{"formula": "TiTaSbO6", "sg": "P-1", "xc": "r2SCAN+U", "D_calc [g cm⁻³]": 6.70, "formation energy ΔEcp relative to the most competing phases [meV atom⁻¹]": 7}
{"formula": "In12IrV3O28", "sg": "Cm", "xc": "r²SCAN", "formation energy from the elements [eV atom⁻¹]": -1.9}
{"formula": "Mg3PON3", "sg": "Pmn2_1, no. 31", "xc": "derived from HSE06, and from the study of self-trapping (r2SCAN+rVV10, with the carrier's self-interaction removed), with any spin-orbit correction", "calculated Eg (incl. any SOC shift) − STH level depth [eV]": 3.55}
{"formula": "(01-12)-oriented Dy2SeS surface", "sg": "R3m, no. 160", "xc": "RPBE", "ΔE_N (RPBE) [eV]": -0.86}
{"formula": "MgIn2GeN4", "sg": "I-42m", "xc": "TASK", "calculated Eg^dir − Eg (TASK) [eV]": 0.00}
{"formula": "cesium mercury selenide (Cs2Hg3Se4)", "sg": "Ibam, no. 72", "case": "face: (1 0 1)", "xc": "r2SCAN+rVV10, with faces that a learned potential relaxed and DFT didn't", "formation energy of a 5 nm nanoparticle from MLIP-relaxed slabs (no DFT relaxation) [eV atom⁻¹]": -0.676}
{"formula": "DyRhO3", "sg": "Pnma", "xc": "HSE06", "remark": "4f levels left out", "calculated minimum direct band gap [eV]": 2.65, "calculated band gap including spin-orbit coupling [eV]": 2.63}
{"formula": "yttrium indium carbide (Y3InC)", "sg": "Pm-3m, no. 221", "case": "(210)-oriented surface", "xc": "r2SCAN+rVV10", "surface energy [J/m2]": 1.7}
{"formula": "platinum tin oxide (PtSnO4)", "sg": "P2/m, no. 10", "xc": "DD-r2SCANH with spin-orbit coupling", "Eg^dir − Eg (DD-r2SCANH) [eV]": 0.00}
{"formula": "CaSn(BO3)2", "sg": "R-3", "case": "(10-14) surface", "xc": "RPBE", "remark": "relaxed again to a volume 8% larger than its try's", "energy of adsorption of CO (GGA-RPBE) [eV]": -0.18}
{"formula": "Ba2ZnTeO6", "sg": "Fm-3m", "xc": "r2SCAN, of the electrons alone, at long wavelengths", "refractive index": 2.064, "birefringence Δn": 0.000}
{"formula": "ScZrSb", "sg": "I4/mmm", "case": "(112) surface", "xc": "r²SCAN", "surface energy [J/m2]": 1.2}
{"formula": "Hf2Al4C5", "sg": "R-3m", "xc": "PBEsol", "shear modulus G [GPa]": 134, "Young's modulus [GPa]": 327}
{"formula": "delta′-NbN", "xc": "PBEsol", "bulk elastic modulus [GPa]": 343, "observed": "NbN (hexagonal epsilon-NbN, P63/mmc): bulk modulus = 373.3 GPa (ceramic, 300 K, ultrasonic interferometry)"}
{"formula": "Ni7O8", "sg": "Fm-3m", "xc": "r²SCAN", "magnetic moment [μB per atom]": 0.0}
{"formula": "manganese zirconium sulfide (Mn2ZrS6)", "sg": "P-3m1, no. 164", "xc": "HSE06", "calculated band-gap energy [eV]": 0.1}
{"formula": "intermetallic CaCuIn3", "sg": "Pnma, no. 62", "xc": "r2SCAN+rVV10", "atomic volume [Å3/atom]": 23}
{"formula": "titanium silicide (Ti8Si)", "sg": "I4/mmm, no. 139", "xc": "r²SCAN", "bulk elastic modulus [GPa]": 121}
{"formula": "rhodium arsenide (RhAs2)", "sg": "P2_1/c, no. 14", "case": "(100)-oriented surface", "xc": "HSE06, as a correction to r2SCAN+rVV10", "ionization energy of the lowest-energy surface (HSE06) [eV]": 5.21, "HSE06 electron affinity [eV]": 4.50}
{"formula": "KLiZnO2", "sg": "C2/m", "xc": "r²SCAN", "formation energy from the elements [eV atom⁻¹]": -1.7}
{"formula": "strontium hafnium oxide (Sr4Hf3O10)", "sg": "I4/mmm, no. 139", "xc": "DD-r2SCANH with spin-orbit coupling", "calculated band-gap energy [eV]": 6.5}
{"formula": "Ti2NbO6", "sg": "P42/mnm", "xc": "PBE0", "magnetic moment [μB per atom]": 0.0}
{"formula": "barium copper tin oxide (Ba15Cu32SnO32)", "sg": "I-4m2, no. 119", "case": "(101)-oriented surface", "xc": "r²SCAN", "surface energy [J/m2]": 0.8}
{"formula": "scheelite-type AgTcO4", "xc": "r²SCAN", "formation energy from the elements [eV atom⁻¹]": -1.2}